Calculations on gamma′-vanadia with r²SCAN yield a weighted surface energy of the Wulff shape of 0.35 J/m2, a dominant facet family's share of the equilibrium crystal shape (ECS) area of 37 %, an ECS flatness of 1.24, an elongation of the Wulff shape of 1.52, a Wulff shape sphericity Ψ of 0.86 and an E_f of a 5 nm nanoparticle of -2.417 eV/atom. With r2SCAN+rVV10, we obtain for the CsSc3S5(1 0 -1) surface [C2/m, no. 12] a surface energy σ of 0.62 J/m2. Calculations on HfBeSi [P63/mmc] with r²SCAN yield a calculated band-gap energy of 0.00 eV. With r²SCAN, we obtain for KLiGdF5 [P2_1/c, no. 14] a formation energy from the elements of -3.76 eV/atom. With r²SCAN, we obtain for RaTcO3 [P63/mmc] a ρ of 8.53 g/cc, an energy above the convex hull of competing phases of -93 meV per atom and an energy of cohesion of 5.57 eV/atom. Calculations on LiCuO2 [P2_1/c, no. 14] with r2SCAN+U+rVV10 yield a ρ of 4.85 g/cc and an energy above the convex hull of competing phases of -40 meV per atom. Calculations on the (331) surface of LiNi2Al [Fm-3m] with r²SCAN yield a work function Φ of 3.96 eV. With HSE06, we obtain for Ca3Y3ScAl6Sn3O24 [R-3c, no. 167] a calculated band-gap energy of 4.94 eV. Calculations on ordered Mg0.5Zn0.5SiN2 [P2_1, no. 4] with HSE06 yield a calculated direct band gap of 5.52 eV, a ρ of 4.02 g/cc and an energy above the convex hull of competing phases of -1 meV per atom. With r²SCAN, we obtain for the MgAlTaWN4(0 0 1) surface [Pmn2_1, no. 31] (remark: may be polar) a surface energy σ of 2.76 J/m2. Calculations on chromium silicon tritelluride [R-3, no. 148] with r2SCAN+rVV10 yield a K_0 of 31 GPa. Measurements on it find a bulk modulus of 37 GPa. With r²SCAN, we obtain for HoNi6Pt24Pb [P4/mmm, no. 123] (remark: 4f moments left out; the magnetic order is undecided) a magnetic moment of 0.35 μ_B/atom. Calculations on GdInBr6 [C2, no. 5] with r2SCAN+rVV10 (remark: the magnetic order is undecided) yield a site magnetic moment (max.) of 6.97 μ_B, a magnetisation μ_0M of 0.31 T and an energetic preference for ferromagnetism over the lowest-lying alternative ordering of 0.0 meV per magnetic atom. Calculations on ordered W0.75Mo0.25Se2 [P-6m2, no. 187] with r2SCAN+rVV10 yield a formation energy from the elements of -0.65 eV/atom. Calculations on K4Ba8SbAs3O4 [Pm] with HSE06 yield a bandgap calculated with spin–orbit coupling (SOC) of 1.56 eV. Calculations on the NiZn2(01-11) surface [P-3m1, no. 164] with RPBE (remark: relaxed again to a volume 8% larger than its try's) yield an O adsorption energy (RPBE) of 0.27 eV, a CO adsorption energy (RPBE) of -1.43 eV and an E_ads(O) − E_ads(CO) (RPBE) of 1.70 eV. Calculations on Ag3SiO4 [C2/c] with r²SCAN yield a formation energy from the elements of -1.22 eV/atom. Calculations on Sc2O2Te [P2_1/m, no. 11] with r2SCAN+rVV10 yield an average volume per atom of 16.9 Å³/atom. With r²SCAN, we obtain for Cu3O [P-31m] (slab: large) a H adsorption energy (r2SCAN) of -1.08 eV, an O adsorption energy (r2SCAN) of 0.79 eV and a r²SCAN adsorption energy difference ΔE_H* − ΔE_O* of -1.87 eV. Calculations on the Ba3La2Bi3(0001) surface [P6_3/mcm, no. 193] with RPBE yield a C adsorption energy (RPBE) of 2.43 eV, a CH3 adsorption energy (RPBE) of 0.09 eV and an E_ads(C) − E_ads(CH3) (RPBE) of 2.34 eV. Calculations on B2AsP [R3m, no. 160] with HSE06 yield a calculated band-gap energy of 1.53 eV. With HSE06, we obtain for β-silver gallate an average volume per atom of 13.8 Å³/atom. Experimentally, it has a volume of 13.59 Å³/atom (293 K, diffraction). Calculations on the RbRa27In24OSe19(0 0 1) surface [Cm, no. 8] with PET-MAD, on structures that it relaxed and DFT didn't (remark: on the Ra2Se side of (001), next to O and Ra) yield an E_ads(dissociated H2, adjacent fragments, MLIP//MLIP) of -0.40 eV. Calculations on LaTa2O5N [Pnma] with HSE06 yield an average volume per atom of 13.0 Å³/atom. Calculations on AlGeP [P3m1, no. 156] with r²SCAN yield a r2SCAN electronic dielectric constant of 9.79. With a fit to the RPA's screening (on r2SCAN's bands), we obtain for AlVN2 [P6_3/mmc, no. 194] a screening parameter of 1.53 Å⁻¹. With r2SCAN+U+rVV10, we obtain for VSbO5 [P2_12_12_1, no. 19] a calculated band-gap energy of 2.77 eV. Calculations on molybdenum(IV) selenide [P31m, no. 157] with DD-r2SCANH with spin-orbit coupling yield a calculated band-gap energy of 0.78 eV. Experimentally, MoSe2 (P63/mmc) has a band gap of 1.1 eV (indirect). Calculations on the ordered GeSe0.5S1.5(0 1 0) surface [P2/c, no. 13] with band alignment in G0W0 (on r2SCAN's bands) yield an ionisation energy of the most stable surface (G₀W₀) of 6.58 eV and an E_vac − E_CBM (G_0W_0) of 4.49 eV. Calculations on V3Mo2B12 [P6/mmm] with r²SCAN yield an average volume per atom of 8.0 Å³/atom. With HSE06+D3, we obtain for BeGaPSe [R3m, no. 160] an average volume per atom of 18.2 Å³/atom. Calculations on Sr10As2Se7 [P2_1/c, no. 14] with HSE06 yield a calculated direct band gap of 1.92 eV.